First-principles data

γ-TiAl (P4/mmm)
functional: MS2
E_form: -0.42 eV/atom
lab value: formation enthalpy -72.7 kJ/mol, or -0.377 eV per atom

Cd3Mg2O8Sn3 (P4mm)
functional: PBE+D3(BJ)
cell volume per atom: 16.1 Å3/atom

10H-zinc sulfide, at 1.5 GPa
functional: PBEsol+D3(BJ)
effective mass of electrons: 0.17 m0
lab value: ZnS (phase not stated) at ambient pressure: electron mass 0.27 m_e

rock-salt LaTe (Fm-3m)
functional: r2SCAN meta-GGA
elastic stiffness constant C44: 9.72 GPa
Poisson's ratio ν_H in the Hill approximation: 0.326

O2RuS2Sr2 (I4/mmm), -1.5% biaxial strain in the (110) plane
functional: DFT (PBEsol)
magnetic moment: 0.24 μ_B/atom

CHfSiV (R3m)
functional: SevenNet-l3i5 (machine-learned potential)
remark: doubtful: it relaxed to a cell whose proportions differ from the given one's by over 8%
E_form: -0.68 eV/atom

C4CrTi4V (C2/m)
functional: GFN1-xTB (tight binding)
cell volume per atom: 10.5 Å3/atom

AuCo2BiO4 (C2/m), -2% biaxial strain in the (001) plane
functional: DFT (PBEsol)
cell volume per atom: 11.7 Å3/atom

TiSn2S3Se3 (Cm)
functional: HSE06 hybrid DFT
computed band gap: 0.75 eV

Mo3ReS8 (P-6m2), -4.5% uniaxial strain along [1-100], other dimensions held
functional: PBE+D3(BJ)
average DOS within approximately ±0.4 eV of the Fermi level: 0.228 states/eV per atom
E(ε) − E(0): 23.62 meV/atom
uniaxial tensile stress (negative in compression): -10.51 GPa

zinc-blende ZnTe
functional: LDA+U
computed lowest direct bandgap: 1.327 eV
lab value: band gap 2.26 eV (cubic, 300 K)

AlGa5P6 (Pm), +1.5% biaxial strain in the (001) plane
functional: DFT (PBEsol)
longest P bond length in the first coordination shell: 2.384 Å
lattice strain perpendicular to the (001) planes: -0.690 %